Calculated properties

## brannerite-type ZnV<sub>2</sub>O<sub>6</sub>
HSE06 results
calculated min. direct gap: 3.72 eV
lab value: smallest direct gap 2.6 eV (powder, diffuse reflectance)

## (121)-oriented orthorhombic CaPd<sub>5</sub>As<sub>2</sub> surface (space group Immm)
r²SCAN results
work function φ: 4.47 eV

## Nb2Ru3Ge2 (space group R3m), (01-18) surface
r²SCAN results
remark: may be polar
γ<sub>surf</sub>: 2.24 J/m²

## (10-1)-oriented monoclinic Ca<sub>2</sub>TaMoO<sub>6</sub> surface (space group P2<sub>1</sub>/m)
r2SCAN+U results
ionization potential: 3.25 eV

## Ba2CoCu2HoO7 (space group Pmmm, #47)
r2SCAN+U results
formation energy per atom: -2.20 eV per atom

## orthorhombic RbY<sub>2</sub>AgS<sub>4</sub> (space group Cmcm)
r2SCAN+rVV10 results
formation energy per atom: -1.86 eV per atom

## monoclinic Sc<sub>3</sub>IrC<sub>4</sub> (space group C2/m)
r²SCAN results
calculated VBM–CBM gap: 0.00 eV

## trigonal WSeS (space group P-3m1)
r2SCAN+D4 results
formation energy per atom: -0.76 eV per atom

## Sr2AsBr (space group #166)
r²SCAN results
magnetic moment: 0.00 μB per atom

## tetragonal Ba<sub>2</sub>OTe (space group P4/nmm)
HSE06 results
calculated VBM–CBM gap: 2.64 eV
lab value: optical gap 3.0 eV (approximate value)

## (121)-oriented orthorhombic perovskite BaHfS<sub>3</sub> surface
r2SCAN+rVV10 results
γ<sub>surf</sub>: 0.84 J/m²

## monoclinic Mg<sub>2</sub>SbN<sub>3</sub> (space group C2/m), no spin
r²SCAN results
volume: 10.7 Å³ per atom

## Ru3Al2Ge (space group Cmmm)
r²SCAN results
ρ: 8.96 g/cm3
energy above the convex hull of competing phases: -12 meV/atom
cohesive energy: 5.59 eV per atom
electronic DOS g(E<sub>F</sub>): 0.60 per eV per atom

## monoclinic Zn<sub>2</sub>GeSiN<sub>4</sub> (space group P2<sub>1</sub>)
r2SCANh results
calculated VBM–CBM gap: 4.03 eV

## tetragonal Ti<sub>4</sub>Co<sub>4</sub>Ge<sub>7</sub> (space group I4/mmm)
PBEsol results
shear modulus μ: 105 GPa
Young's modulus: 262 GPa

## orthorhombic Ru<sub>2</sub>Si<sub>3</sub> (space group Pbcn), S<sub>i</sub> center
r²SCAN results
remark: may include the filling of a band, with the framework broken
S binding energy (one added atom): -3.82 eV

## orthorhombic LaSc<sub>2</sub>Te<sub>4</sub> (space group Cmcm)
r2SCAN+rVV10 results
bulk elastic modulus: 56 GPa

## orthorhombic Sc<sub>3</sub>PN (space group Pnma)
r²SCAN results
volume: 15.8 Å³ per atom

## monoclinic IrN<sub>2</sub> (space group P2<sub>1</sub>/c)
HSE06 results
calculated VBM–CBM gap: 1.18 eV

## Ag2NiF4 (space group P21/c)
r²SCAN results
largest atomic magnetic moment: 1.70 μ_B
net magnetization: 0.00 T
min(E<sub>non</sub>-FM) − E<sub>FM</sub>: -35 meV per magnetic atom

## (100)-oriented orthorhombic YSbSe<sub>3</sub> surface (space group Pnma)
r²SCAN results
ionization potential: 5.72 eV

## rhombohedral La<sub>2</sub>Rh<sub>3</sub>Ge (space group R-3m)
r²SCAN results
ρ: 9.61 g/cm3
energy above the convex hull of competing phases: 16 meV/atom
cohesive energy: 5.55 eV per atom
electronic DOS g(E<sub>F</sub>): 0.47 per eV per atom

## Ge4Te3Se (space group R3m), I on Te's site
a hydrogen-like model (on r2SCAN+rVV10's band mass) results
remark: a hydrogen-like estimate
E<sub>C</sub> − E<sub>D</sub> (HSE06): 0.00 eV
ionisation energy of the defect's deepest level with respect to the nearer band edge (HSE06): 0.00 eV

## Ga2MoO6 (space group P42/mnm)
r2SCANh results
calculated min. direct gap: 1.85 eV
calculated band gap with SOC: 1.85 eV
ρ: 5.99 g/cm3
energy above the convex hull of competing phases: 79 meV/atom

## MnAm2N3 (space group Immm)
r²SCAN results
formation energy per atom: -1.11 eV per atom

## CaAgPO4 (space group Cmcm)
r²SCAN results
magnetic moment: 0.00 μB per atom

## Sn15ReTe16 (space group R3m)
HSE06 results
calculated VBM–CBM gap: 0.00 eV

## triclinic Sc<sub>7</sub>V<sub>9</sub>O<sub>24</sub> (space group P1), element: V
PBEsol+U+V results
mean Hubbard parameter U from linear-response calculations: 5.93 eV
mean linear-response V (metal–ligand): 1.05 eV
d-orbital contribution to the valence band maximum from PBEsol+U+V: 49 %

## tetragonal CuBe<sub>2</sub>AlTe<sub>4</sub> (space group I-42m)
an optimally tuned hybrid with spin-orbit coupling results
calculated VBM–CBM gap: 2.45 eV

## orthorhombic VAsO<sub>4</sub> (space group Pbcn)
G0W0@r2SCAN (with r2SCAN's spin-orbit coupling added) results
calculated direct QP gap (G₀W₀+SOC): 4.59 eV
calculated minimum direct gap minus fundamental gap from G0W0 with spin-orbit coupling: 0.00 eV

## (112)-oriented tetragonal LaPt<sub>2</sub>Si<sub>2</sub> surface (space group P4/nmm)
r2SCAN+rVV10 results
γ<sub>surf</sub>: 1.52 J/m²

## ilmenite-type CaSnO<sub>3</sub>
r²SCAN results
formation energy per atom: -2.49 eV per atom